Calculated properties

1. C2 Hf2 N3 Ti3 (Imm2), (001)-plane biaxial strain: -1%: r²SCAN lattice constant a 3.089 Å, length of lattice vector b 4.371 Å, lattice parameter c 15.63 Å, crystallographic density D_x 8.916 g/cm^3, average nearest-neighbor distance ⟨d_NN⟩ 2.155 Å, minimum first-shell distance around Hf 2.186 Å
2. Al2 In1 (I4/mmm), under an applied pressure of 4 GPa: GGA-PBEsol ΔV/V -5.573 %
3. TiVMoN3 (P3m1): SevenNet-0 (machine-learned potential) lowest optical-branch frequency at the BZ center (negative for an imaginary mode) 80.08 1/cm
4. monoclinic BaBiO3 (C2/m), -1.2% biaxial strain in the (010) plane: GGA-PBEsol cell volume per atom 16.2 Å3/atom; vs experiment: unstrained BaBiO3 (C2/m): volume = 16.42 Å³/atom (diffraction)
5. Ba2 O6 Ru1 Ti1 (P4/mmm): r²SCAN (remark: doubtful) maximum site-projected spin moment 1.115 μB
6. hexagonal HgO, (0001)-plane biaxial strain: -1.5%: DFT-LDA (remark: without LO-TO splitting) highest-frequency Γ mode without LO–TO splitting 565 1/cm
7. B1 Ca1 Mn1 O4 (Ccc2): PBE+U cell volume per atom 14.0 Å3/atom
8. Hf5 N6 Nb1 (C2/m), +1% uniaxial strain parallel to [100]: GGA-PBEsol distance from N to its farthest first-shell neighbor 2.289 Å, strain averaged over the two transverse directions -0.254 %
9. La2MnSnO6 (Fm-3m), at 10 GPa: r²SCAN maximum site-projected spin moment 3.772 μB
10. EuPbTi2O6 (I-42m): HSE net spin moment 0.70 μ_B/atom
11. Bi3 Ga1 In3 Sb1 (Pmm2), -1% uniaxial strain parallel to [100]: GGA-PBEsol (remark: doubtful) mean density of states in a window of roughly ±0.2 eV centred on E_F 0.294 states/eV per atom
12. Cu2 Ga1 In1 O4 (P-3m1), biaxially strained by +2% in the (10-10) plane, cell otherwise fixed: PET-MAD-S 1.6 (machine-learned potential) total energy per atom referenced to zero strain 11.85 meV per atom, mean in-plane normal stress in the tension-positive convention 7.436 GPa
13. rock-salt CaS (Fm-3m): r²SCAN m.p. 2677 K; vs experiment: melting point = 2400 °C
14. anti-CdI2-type Ti2O, (0001)-plane biaxial strain: -3%: GGA-PBE mean density of states in a window of roughly ±0.2 eV centred on E_F 0.380 states/eV per atom, total energy per atom referenced to zero strain 25.30 meV per atom, mean in-plane normal stress in the tension-positive convention -11.35 GPa
15. Al1 As3 Ga1 In1 (P3m1): GW (G₀W₀@PBE) calculated lowest direct band-gap energy E_dir 0.614 eV
16. AuCu3-type ScGa3: PET-OMat-S (machine-learned potential) G_Hill 34.97 GPa, E_VRH 90.35 GPa, second-order elastic constant C11 126.0 GPa, second-order elastic constant C12 45.50 GPa, second-order elastic constant C44 31.83 GPa, Poisson's ratio (Hill) 0.292
17. RbScTa2O6 (I-42m): MACE-MPA-0 (machine-learned potential) cell volume per atom 12.6 Å3/atom
18. Ge1 Sn1 Te2 (Imma): r²SCAN crystallographic density D_x 6.284 g/cm^3, average nearest-neighbor distance ⟨d_NN⟩ 3.055 Å, lattice constant a 8.733 Å, length of lattice vector b 12.36 Å, lattice parameter c 8.746 Å
19. zincblende SiC, (110)-plane biaxial strain: +1.5%: GGA-PBE (remark: without LO-TO splitting) highest-frequency Γ mode without LO–TO splitting 766 1/cm; vs experiment: unstrained SiC (3C (zinc blende), F-43m): highest zone-centre phonon = 797.5 cm⁻¹ (292 K, FTIR reflectance)
20. In1 N4 Sc2 Y1 (C2/m): DFT-LDA calculated lowest direct band-gap energy E_dir 1.227 eV
21. O6 Pb2 Sn1 Ti1 (P4/mmm), in the Ba2TiSnO6 lattice: optB88-vdW (remark: doubtful) electron effective mass 0.44 m₀
22. Au1 Li2 Sn1 (F-43m), in the Li2AuGe lattice: PET-MAD-S 1.6 (machine-learned potential) G_Hill 37.75 GPa, E_VRH 102.3 GPa, second-order elastic constant C11 136.4 GPa, second-order elastic constant C12 108.4 GPa, second-order elastic constant C44 71.45 GPa, Poisson's ratio (Hill) 0.355
23. Al1 Cu1 O6 Ti2 (R3): rigid-ion Morse (force field) incompressibility 188 GPa
24. Se2 Te2 V1 W1 (P-6m2): rev-vdW-DF2 maximum site-projected spin moment 0.791 μB
25. K1 Li1 Mn3 O6 (C2): PBE+U calculated E_gap 0.51 eV
26. S2 Sc1 Tl1 (P63/mmc): GGA-PBEsol (remark: without LO-TO splitting) highest-frequency Γ mode without LO–TO splitting 360 1/cm
27. Al1 Ga1 N2 (P3m1), (0001)-plane biaxial strain: +1%: r²SCAN orientationally averaged effective hole mass (harmonic average) 0.558 m₀
28. Bi4 Er9 Ho3 Mn2 (Pm): GGA-PBE cell volume per atom 27.8 Å3/atom
29. GeSnO3 (Amm2): RPBE (remark: doubtful: it includes the strain energy of another functional's geometry) formation energy per atom -1.03 eV/atom
30. F6 K1 Mg2 Rb1 (Fm-3m): vdW-DF2 Poisson's ratio (Hill) 0.234, v_L (polycrystal) 6.148 km/s, isotropic aggregate V_S 3.622 km/s, elastic Debye temperature θ_D 494.7 K
31. Cr3O4 (Fd-3m), at 8 GPa: GGA-PBE net spin moment 0.29 μ_B/atom
32. As4 In1 V1 Zn2 (I-4): PET-OMAD-S (machine-learned potential) second-order elastic constant C44 17.89 GPa